First-principles data

## AlCoFe₂ [P4/mmm]
PBE results
net magnetic moment μ: 1.48 Bohr magnetons per atom

## Al3FeCo2Ni2 [I4mm]
LDA results
net magnetic moment μ: 0.58 Bohr magnetons per atom

## Ni₈CoFe₂Mn [C2/m], +2% strain along the [100] axis, no transverse cell relaxation
RPBE results
net magnetic moment μ: 1.32 Bohr magnetons per atom

## NbCrTe₄, isolated sheet
HSE06 results
net magnetic moment μ: 0.48 Bohr magnetons per atom

## 2H-barium manganese trioxide [P6₃/mmc], antiferromagnetic order between adjacent (0001) planes
LAK results
net magnetic moment μ: 0.00 Bohr magnetons per atom

## Nb₂FeNaO₆ [P4/mmm], under an applied pressure of 5 GPa
r2SCAN results
remark: doubtful: the cells may be in different spin or electronic states, so their differences needn't come from the stated change
net magnetic moment μ: 0.32 Bohr magnetons per atom

## MoNi [Pm3̄m], at the lattice parameters of NiFe
PBE results
net magnetic moment μ: 0.00 Bohr magnetons per atom

## FeNi [P4/mmm], on the lattice of FePd
LDA results
net magnetic moment μ: 1.76 Bohr magnetons per atom
expt.: unstrained Fe0.5Ni0.5 (alloy, Fm-3m): saturation moment per atom = 1.65 μB (magnetisation)

## WVS4 [R3m], on the lattice of WMoS4
PBE results
net magnetic moment μ: 0.14 Bohr magnetons per atom

## Ir₃Pt₂CoFe₂ [Pmm2]
PBEsol results
net magnetic moment μ: 0.98 Bohr magnetons per atom

## chromium orthoniobate [Cmcm]
SCAN results
remark: not the ground state
net magnetic moment μ: 0.50 Bohr magnetons per atom

## FeAu [R3̄m], at the lattice parameters of NiFe
SCAN results
net magnetic moment μ: 1.35 Bohr magnetons per atom

## MnNaNO₄ [Pnma]
PBE+U results
net magnetic moment μ: 0.00 Bohr magnetons per atom

## Al₂Co [P3̄m1], antiferromagnetic order between adjacent (101̄1) planes
LDA results
net magnetic moment μ: 0.00 Bohr magnetons per atom

## NbTaMnO₆ [P4₂nm]
PBEsol results
net magnetic moment μ: 0.56 Bohr magnetons per atom

## neodymium oxyselenide [P3̄m1], -1% (0001) biaxial strain
PBEsol results
net magnetic moment μ: 1.20 Bohr magnetons per atom

## Al₂Ni₃Pt₃ [Pmmm], +2.4% (001) biaxial strain
PBE results
net magnetic moment μ: 0.17 Bohr magnetons per atom

## Cd2FeClBr5 [P3m1], on the lattice of Mg2FeClBr5
LDA results
net magnetic moment μ: 0.44 Bohr magnetons per atom

## VNb₃O₈ [C222]
PBE results
net magnetic moment μ: 0.06 Bohr magnetons per atom

## Ni₂La [Fd3̄m], at the lattice parameters of ZrNi₂
r2SCAN+rVV10 results
net magnetic moment μ: 0.00 Bohr magnetons per atom

## InPr₃N [Pm3̄m], (001) in-plane biaxial strain of +1.6%, no out-of-plane cell relaxation
PBEsol results
net magnetic moment μ: 1.38 Bohr magnetons per atom

## FeAl [Pm-3m], +1.6% biaxial strain in the (001) plane, other dimensions held
LDA results
net magnetic moment μ: 0.36 Bohr magnetons per atom

## Ga₃NiKO₆ [P1̄]
PBE+U results
net magnetic moment μ: 0.18 Bohr magnetons per atom

## Ag2CoSn [Fm-3m]
AM05 results
net magnetic moment μ: 0.33 Bohr magnetons per atom